DFT results

Within r2SCAN, AgAs<sub>3</sub> (R-3m, No. 166) is found to have an average volume per atom of 20 Å3/atom.
Within B1WC, CdZrSeO6 (P312) is found to have an average volume per atom of 12 Å3/atom.
MoS<sub>3</sub>SeW (P3m1, No. 156) was studied in PET-OMat-S+D3(BJ) (machine-learned potential), where its average volume per atom equals 18 Å3/atom.
AgCo<sub>2</sub>Ni<sub>3</sub> (P4/mmm, No. 123) ((001) plane strained biaxially by -1.5%) was studied in SevenNet-0 (machine-learned potential), where its average volume per atom equals 12 Å3/atom.
Na<sub>2</sub>O<sub>6</sub>SeSi (R3, No. 146) was studied in r²SCAN0, where its average volume per atom equals 10 Å3/atom.
Within HSE06, AlGaPd<sub>2</sub>Sr (I-4m2, No. 119) is found to have an average volume per atom of 20 Å3/atom.
Within PET-MAD-S 1.6 (machine-learned potential), Al<sub>3</sub>Ni<sub>2</sub> (Immm, No. 71) ((100) plane strained biaxially by +2%) is found to have an average volume per atom of 13 Å3/atom.
GeHfO<sub>4</sub> (P2<sub>1</sub>/c, No. 14) was studied in PBEsol, where its average volume per atom equals 11 Å3/atom. When GeHfO4 (I41/a) is measured, the volume is 10.34 Å³/atom (diffraction).
AlCuNi<sub>2</sub> (I-4m2, No. 119) was studied in BEEF-vdW, where its average volume per atom equals 12 Å3/atom.
AuLaSn (P6<sub>3</sub>mc, No. 186) ((0001) plane strained biaxially by +1%) was studied in vdW-DF, where its average volume per atom equals 28 Å3/atom.
Within PET-MAD-S 1.6 (machine-learned potential), HfVSn (I4/mmm) is found to have an average volume per atom of 19 Å3/atom.
calcium molybdate (P2/c, No. 13) was studied in LDA, where its average volume per atom equals 12 Å3/atom. In experiments on CaMoO4 (I41/a), the volume is 12.99 Å³/atom (298 K, diffraction).